Cd2HgS3 in I-4m2 by PET-OMat-S (machine-learned potential) -> volume 26.4 Å³ per atom
ordered Ga0.5Al0.5N in P3m1, P3m1 ordering, 17% unlike pairs by HSE06 (remark: doubtful: it includes the strain energy of another functional's geometry) -> energy relative to the P3m1 order with 33% unlike pairs -0.743 meV/atom
fluorite-type Al2Cu, -3% isotropic strain within the (001) plane by r2SCAN -> density 4.293 g/cm³, mean distance to the nearest neighbour 2.455 Å, shortest distance from Al to its first shell of neighbours 2.455 Å, longest distance from Al to its first shell of neighbours 2.455 Å, strain normal to the (001) plane 2.627 % [observed: unstrained Al2Cu (θ, I4/mcm): density 4.36 g/cm³]
Ti2Ta2VN5 in I4mm by LAK (remark: doubtful: it includes the strain energy of another functional's geometry) -> energy of formation -1.31 eV per atom
Ta5Ge3 in I4/mcm, +1% biaxial strain in the (001) plane, other dimensions held by r2SCAN -> mean distance to the nearest neighbour 2.651 Å, shortest distance from Ta to its first shell of neighbours 2.601 Å, longest distance from Ta to its first shell of neighbours 3.161 Å
K3TaNb2O9 in Cm, +2% biaxial strain in (100), no Poisson relaxation by PBEsol -> energy relative to the unstrained cell 9.393 meV/atom, mean in-plane stress, positive in tension 5.823 GPa
In4PAs2Sb in Amm2, +0.8% uniaxial strain along [010] by r2SCAN -> energy relative to the unstrained cell 0.435 meV/atom, uniaxial stress, positive in tension 0.589 GPa
CdZrCSe in P3m1, +1% uniaxial strain along [0001] by PBE -> energy relative to the unstrained cell 0.179 meV/atom, uniaxial stress, positive in tension 0.416 GPa
Cr2Nb2C3 in I4/mmm by PBEsol -> density of states within about 0.2 eV of the Fermi level 0.898 states/eV per atom, spin polarisation near the Fermi level 25.26 %, largest spin moment on one atom 0.572 μB
ordered Cd0.5Zn0.5Te in P3m1, -1.6% isotropic strain within the (0001) plane by PET-OMat-S (machine-learned potential) -> energy relative to the unstrained cell 4.241 meV/atom, mean in-plane stress, positive in tension -1.307 GPa
cubic BaSnO3 in Pm-3m by PW91 -> volume 14.6 Å³ per atom [observed: volume 13.87 Å³/atom (diffraction)]
ordered Sn0.5Si0.5C in P3m1, P3m1 ordering, 38% unlike pairs by PET-OMat-S (machine-learned potential) -> shear modulus (Hill average) 118.0 GPa, Young's modulus (Hill average) 283.0 GPa, highest zone-centre vibration of the computed cell 858.6 cm⁻¹, energy relative to the P63mc order 7.525 meV/atom